formula, space group, case, expt., theory, remark, result
rhombohedral Ni-Ir compound Ni3Ir2, "R-3m, rhombohedral", -, -, r²SCAN, -, largest atomic moment 0.95 μB; magnetisation 0.67 T; size of the spin polarisation at Fermi level 36 %; lead of parallel spins over the best other order 16 meV per magnetic atom
triclinic Na2Te4O9(010) surface, "P-1, triclinic", -, -, r²SCAN, -, ionization potential 6.3 eV
orthorhombic Li4Ge3 (lithium germanide), "Immm, orthorhombic", -, -, r²SCAN, -, net magnetic moment 0.0 μB per atom
tetragonal AuInI4 (gold indium iodide), "I-4, tetragonal", -, -, r2SCAN+rVV10, the crystal is unstable, energy to give off solid I -0.26 eV per I atom
scheelite-type BaMoO4, "I41/a, tetragonal", -, "optical gap 4.3 eV (scheelite, powder, solid-state synthesis at 900 C, crystallite size 154 nm, UV-Vis absorption)", GW (G0W0 from HSE06), -, theoretical band gap 7.0 eV
Zr2CS MAX phase, P63/mmc, -, -, r²SCAN, -, formation energy -1.6 eV per atom
monoclinic Sr3Ga2O6 (strontium gallium oxide), "C2/c, monoclinic", -, -, r²SCAN, -, volume 20 Å³ per atom
orthorhombic Sr2SnS4 (strontium tin sulfide), "Ama2, orthorhombic", -, -, G0W0 from r2SCAN, -, "theoretical excess of the least direct gap over the band gap by G0W0, before the exciton 0.00 eV"
monoclinic Fe-Co compound FeCo6, "C2/m, monoclinic", -, -, r²SCAN, -, largest atomic moment 2.96 μB; magnetisation 2.16 T; size of the spin polarisation at Fermi level 69 %; lead of parallel spins over the best other order 174 meV per magnetic atom
cubic AlCr2S4 (aluminum chromium sulfide), "Fd-3m, cubic", -, -, r²SCAN, -, bulk modulus 89 GPa
MnRh4, I4/m, (110) surface, -, r²SCAN, -, surface energy 2.5 J/m²
hexagonal Sc2GeN(10-10) surface, "P63/mmc, hexagonal", -, -, r2SCAN+rVV10, -, surface energy 1.5 J/m²
tetragonal Cu2MgSnS4 (copper magnesium tin sulfide), "I-42m, tetragonal", -, band gap 1.6 eV, DD-r2SCANH with spin-orbit coupling, -, theoretical band gap 1.7 eV
CdSnP2 chalcopyrite, -, -, -, AFQMC on cohesion (against r2SCAN), -, correction by AFQMC to the cohesive energy 0.11 eV per atom
tetragonal MgZn3Te4 (magnesium zinc telluride), "I-42m, tetragonal", -, "MgZn3Te4 (alloy, F-43m): band gap 2.4 eV (UV-vis-NIR transmittance)", HSE, -, theoretical least direct gap 2.45 eV; theoretical band gap with spin-orbit coupling 2.15 eV
tetragonal LaAg2GaGe (lanthanum silver gallium germanide), "P4/nmm, tetragonal", -, -, r²SCAN, -, formation energy -0.5 eV per atom
trigonal Mn-Ga compound Mn2Ga3, "P-3m1, trigonal", -, -, r²SCAN, -, volume 16 Å³ per atom
SrP, P-62m, -, -, derived from DFT (r2SCAN), -, band gap of the r2SCAN run from which G0W0 starts 0.77 eV
monoclinic LiNi3AlO5 (lithium nickel aluminum oxide), "C2/m, monoclinic", (10-1) surface plane, -, r²SCAN, -, surface energy 1.2 J/m²
wolframite-type ScTaO4, -, "gap: HSE06, wavelength: 265, thickness: 500", -, "an independent-particle absorption spectrum (r2SCAN, shifted to HSE06's gap)", -, theoretical height of the onset of absorption above the band gap 0.06 eV; refractive index at 265 nm 2.38; birefringence at 265 nm 0.135
γ-CoV2O6, -, -, volume 11.04 Å³/atom (diffraction), HSE, -, volume 11 Å³ per atom
Cr2C, Pbcn, -, -, r²SCAN, -, net magnetic moment 0.0 μB per atom
triclinic Li24Mn7Cr5O36 (lithium manganese chromium oxide), "P1, triclinic", -, -, r2SCAN+U, -, theoretical least direct gap 0.76 eV
hexagonal InTi4N3 (indium titanium nitride), "P63/mmc, hexagonal", (10-11) surface plane, -, r²SCAN, -, surface energy 1.9 J/m²
tetragonal Zr-Bi compound Zr8Bi, "I4/mmm, tetragonal", -, -, r²SCAN, -, bulk modulus 91 GPa
orthorhombic Sr2CuF6 (strontium copper fluoride), "Cmce, orthorhombic", -, -, spin-polarised G0W0 from HSE06 (with r2SCAN+U's spin-orbit coupling added), -, splitting of the conduction edge between the spins by G0W0 from HSE06 with spin-orbit coupling 0.81 eV; band gap by G0W0 from HSE06 with spin-orbit coupling 8.36 eV; margin from the conduction edge up to the lowest empty d level by G0W0 from HSE06 with spin-orbit coupling 0.00 eV
tetragonal Mn-Rh compound Mn2Rh, "I4/mmm, tetragonal", -, -, r²SCAN, -, largest atomic moment 3.80 μB; magnetisation 0.00 T; size of the spin polarisation at Fermi level 0.00 %; lead of parallel spins over the best other order -275.5 meV per magnetic atom
orthorhombic LaCrO3 (lanthanum chromium oxide), "Pnma, orthorhombic", -, band gap 3.21 eV (powder), HSE, -, theoretical least direct gap 4.44 eV
cubic Ca6NbO8 (calcium niobium oxide), "Fm-3m, cubic", -, -, r²SCAN, -, density 3.58 g/cm³; energy above competing phases 53 meV/atom; cohesive energy 5.92 eV/atom
rhombohedral YI3 (yttrium iodide), "R-3, rhombohedral", -, cohesive energy 3.46 eV per atom (heats of formation), diffusion Monte Carlo on cohesion (with LDA's fixed nodes), -, cohesive energy by diffusion Monte Carlo 3.82 eV per atom
Li4MgGe, P-3m1, -, -, r²SCAN, -, density 1.98 g/cm³; energy above competing phases 82 meV/atom; cohesive energy 2.21 eV/atom; states at Fermi level 0.17 per eV per atom
tetragonal LiAlTiO4 (lithium aluminum titanium oxide), "P4322, tetragonal", -, -, r²SCAN, -, shear modulus 92 GPa; Young's modulus 230 GPa